Simulation summary

We ran r²SCAN+rVV10 on KCsS3 in Pnma, no. 62 and found that its calculated band gap is 1.50 eV.
We ran r²SCAN+U+rVV10 on RbMnCl4 in P-1 and found that its calculated band gap is 1.26 eV.
When NaPS2 in Cc, no. 9 is calculated with HSE06, the calculated band gap is 2.64 eV.
We ran HSE06 on Sr2SiB2O7 in P-421m and found that its calculated band gap is 6.92 eV.
We ran HSE06 on BiCsP2S6 in Pc, no. 7 and found that its calculated band gap is 2.38 eV.
We ran DD-r²SCANH on KHCO3 in P21/c and found that its calculated band gap is 10.15 eV.
We ran PBE on Ba2MgSb2 in Ibam and found that its calculated band gap is 0.69 eV.
When Os2Ta7B4 in Immm, no. 71 is calculated with PBE, the calculated band gap is 0.00 eV.
When ZrO2 in P42/nmc is calculated with r²SCANh, the calculated band gap is 5.51 eV. As measured, it has a band gap of 5.8 eV (tetragonal).
When LBO (lithium triborate) is calculated with HSE06, the calculated band gap is 8.32 eV. Measurements on it find a band gap of 7.75 eV (298 K, direct).
We ran r²SCAN+rVV10 on CrTiO5H3 in Cm, no. 8 and found that its calculated band gap is 1.97 eV.
We ran r2SCAN on Li2MgTl in Fm-3m and found that its calculated band gap is 0.00 eV.
We ran r²SCAN+rVV10 on lead diselenide in I4/mcm, no. 140 and found that its calculated band gap is 0.00 eV.
When thulium hydroxide in Pc, no. 7 is calculated with HSE06 (remark: 4f levels left out), the calculated band gap is 6.53 eV.
We ran r2SCAN on CuCaCsC4 in I-4m2, no. 119 and found that its calculated band gap is 2.98 eV.
We ran HSE06 on layered perovskite Ta2SrK2O7 and found that its calculated band gap is 3.62 eV. In the lab, it shows a band gap of 3.8 eV (powder, diffuse reflectance).
When AgKTe in P4/nmm, no. 129 is calculated with HSEsol, the calculated band gap is 1.54 eV.
When Pd2NaRb3H4 in P21/m, no. 11 is calculated with HSE06, the calculated band gap is 1.10 eV.
We ran HSEsol on Y2SrSe4 in P2/m, no. 10 and found that its calculated band gap is 1.93 eV.
When Hg3AsS4Br in P63mc, no. 186 is calculated with HSE06, the calculated band gap is 2.33 eV. Measurements on it find a band gap of 2.43 eV (optical absorption).
When CoYLiN2 in P21/c, no. 14 is calculated with r2SCAN, the calculated band gap is 0.33 eV.
We ran r²SCAN+U on vanadium monoxide in Amm2, no. 38 and found that its calculated band gap is 2.14 eV.
We ran r²SCAN+U on TiFeLiO4 in Cm, no. 8 and found that its calculated band gap is 1.57 eV.
When Ni9O10 in C2/m, no. 12 is calculated with r²SCAN+U, the calculated band gap is 0.56 eV.